DFT results

* orthorhombic VRh$_2$Pt intermetallic in Amm2: r2SCAN meta-GGA cell volume per atom 14 Å³ per atom
* trigonal Hg$_3$GeSe$_2$F$_6$ in P$\bar{3}$m1: r2SCAN+rVV10 cell volume per atom 18 Å³ per atom
* monoclinic C$_{10}$H$_{10}$ClNO in P2$_1$: r2SCAN+rVV10 cell volume per atom 10 Å³ per atom; vs measured: volume 10.04 Å³/atom (150 K, diffraction)
* monoclinic lanthanum iron chloride La$_4$FeCl$_5$ in C2/m: r2SCAN+rVV10 cell volume per atom 26 Å³ per atom
* tetragonal MnRhZn$_2$ intermetallic in I4/mmm: r2SCAN meta-GGA cell volume per atom 14 Å³ per atom
* Ba4TiNb3O12 in Im-3m: r2SCAN+U cell volume per atom 14 Å³ per atom
* tetragonal Mg$_3$NiPd$_2$ intermetallic in P4/mmm: r2SCAN meta-GGA cell volume per atom 15 Å³ per atom
* orthorhombic ScCoZn intermetallic in Pnma: r2SCAN meta-GGA cell volume per atom 15 Å³ per atom
* monoclinic Ni$_3$TeO$_8$ in P2: r2SCAN+U cell volume per atom 10 Å³ per atom
* hexagonal Zr$_4$SnAsN$_2$ in P$\bar{6}$m2: r2SCAN meta-GGA cell volume per atom 17 Å³ per atom
* hexagonal Sc$_2$Ga intermetallic in P6$_3$/mmc: r2SCAN meta-GGA cell volume per atom 20 Å³ per atom
* monoclinic rubidium cerium chromium oxide RbCeCr$_2$O$_8$ in C2/m: r2SCAN+U cell volume per atom 19 Å³ per atom
* cubic Ba$_3$Ir$_4$In$_4$ intermetallic in I$\bar{4}$3m: r2SCAN meta-GGA cell volume per atom 26 Å³ per atom
* monoclinic calcium protactinium nitride Ca$_3$PaN$_4$ in P2/c: r2SCAN meta-GGA cell volume per atom 15 Å³ per atom
* monoclinic Ba$_3$PdZn$_3$ intermetallic in C2/m: r2SCAN meta-GGA cell volume per atom 31 Å³ per atom
* monoclinic thallium magnesium ruthenium fluoride TlMgRuF$_6$ in Cm: r2SCAN meta-GGA cell volume per atom 16 Å³ per atom
* tetragonal calcium copper gallium silicide Ca$_2$Cu$_4$Ga$_3$Si in P$\bar{4}$m2: r2SCAN meta-GGA cell volume per atom 17 Å³ per atom
* monoclinic sodium yttrium plutonium sulfide Na$_2$YPuS$_4$ in P2/m: r2SCAN meta-GGA cell volume per atom 23 Å³ per atom
* Ca2AgGa4Al3 in P-4m2: r2SCAN meta-GGA cell volume per atom 20 Å³ per atom
* tetragonal Ba$_2$Eu$_2$SbAsO in I4mm: r2SCAN+rVV10 cell volume per atom 30 Å³ per atom
* trigonal cobalt chromium telluride CoCr$_4$Te$_8$ in P$\bar{3}$m1: r2SCAN meta-GGA cell volume per atom 25 Å³ per atom
* W10Si3B3 in Fmm2: r2SCAN meta-GGA cell volume per atom 13 Å³ per atom
* tetragonal La$_3$YAg$_4$ intermetallic in P4/mmm: r2SCAN meta-GGA cell volume per atom 27 Å³ per atom
* hexagonal BaAuZn intermetallic in P$\bar{6}$m2: r2SCAN meta-GGA cell volume per atom 28 Å³ per atom
* orthorhombic LaPoI in Pmmn: r2SCAN+rVV10 cell volume per atom 44 Å³ per atom
* monoclinic C$_9$H$_6$O$_4$Zn in P2$_1$/c: r2SCAN+rVV10 cell volume per atom 10 Å³ per atom
* orthorhombic NaCrAsO in Pmma: r2SCAN meta-GGA cell volume per atom 17 Å³ per atom
* orthorhombic Ca$_5$Sb$_2$Te$_2$ in Cmce: r2SCAN+rVV10 cell volume per atom 31 Å³ per atom
* TiMnIrAl in I-4m2: r2SCAN meta-GGA cell volume per atom 14 Å³ per atom
* PoF4 in I41/amd: r2SCAN meta-GGA cell volume per atom 14 Å³ per atom
* monoclinic Sr$_2$NiZn$_2$ intermetallic in C2/m: r2SCAN meta-GGA cell volume per atom 26 Å³ per atom
* trigonal Mg$_4$HfIn$_7$ intermetallic in P$\bar{3}$m1: r2SCAN meta-GGA cell volume per atom 23 Å³ per atom